Within r²SCAN, La2CdAl3 [P6/mmm] is found to have a formation energy of -0.46 eV/atom.
Within r²SCAN, zinc-blende BeTe is found to have a formation energy of -0.47 eV/atom.
RbBi3O4F2 [Amm2, #38] was studied in r²SCAN, where its formation energy equals -1.69 eV/atom.
Within r2SCAN+rVV10, Rb2U2O7 [P21/m] is found to have a formation energy of -3.07 eV/atom. In the lab, Rb2U2O7 (phase not stated) shows a formation enthalpy of -3232 kJ/mol (298.15 K, solution calorimetry).
GdAlSi [P-6m2, #187] was studied in r²SCAN, where its formation energy equals -0.65 eV/atom.
AcCuSn [P63/mmc, #194] was studied in r²SCAN, where its formation energy equals -0.62 eV/atom.
Within r²SCAN, ScZrIn2 [P4/mmm, #123] is found to have a formation energy of -0.49 eV/atom.
Within r2SCAN+U, NaMnCl3 [R-3] is found to have a formation energy of -1.82 eV/atom. Experimentally, NaMnCl3 (R-3) has a formation enthalpy of -214.5 kcal/mol (298 K, solution calorimetry).
Within HSE06, BaYCuS3 [Cmcm, #63] is found to have a formation energy of -1.94 eV/atom.
Al3CrO6 [P-1, #2] was studied in r2SCAN+U, where its formation energy equals -3.13 eV/atom.
Within r²SCAN, Cr2S2Cl [Pnma, #62] is found to have a formation energy of -1.09 eV/atom.
Within r²SCAN, Sr3Ga2As4 [C2/c, #15] is found to have a formation energy of -1.06 eV/atom.
Li3ScTiS5 [Cm, #8] was studied in vdW-DF3-opt2, where its formation energy equals -1.61 eV/atom.
SnCl2 [Amm2, #38] was studied in optB86b-vdW, where its formation energy equals -1.20 eV/atom. As measured, SnCl2 (Pnma) has a formation enthalpy of -325 kJ/mol (298 K).
high-temperature cubic KClO4 was studied in r²SCAN, where its formation energy equals -0.68 eV/atom. In experiments on KClO4 (Pnma), the formation enthalpy is -432.8 kJ/mol (298.15 K, evaluated thermochemical table).
IrPt2Zn5 [Pnma] was studied in r2SCAN+rVV10, where its formation energy equals -0.40 eV/atom.
Within r²SCAN, FeCoSi [Pnma, #62] is found to have a formation energy of -0.20 eV/atom.
AcMoBO6 [P21, #4] was studied in r2SCAN+rVV10, where its formation energy equals -2.89 eV/atom.
Within GGA-PBE, BeZrN2 [P3m1, #156] is found to have a formation energy of -1.16 eV/atom.
Zr6Cd2O [Fm-3m, #225] was studied in r²SCAN, where its formation energy equals -0.67 eV/atom.
LaI3 [P63/m] was studied in r2SCAN+rVV10, where its formation energy equals -1.75 eV/atom. When LaI3 (Cmcm) is measured, the formation enthalpy is -167.4 kcal/mol (298 K).
Within r²SCAN, (H3O)K2(HSO4)(SO4)·H2O [P1, #1] is found to have a formation energy of -1.45 eV/atom.
Within GGA-PBEsol, TiTaRe [I4mm, #107] is found to have a formation energy of -0.30 eV/atom.
Within r²SCAN, Hf3Ni2Os3B2 [Cmmm] is found to have a formation energy of -0.65 eV/atom.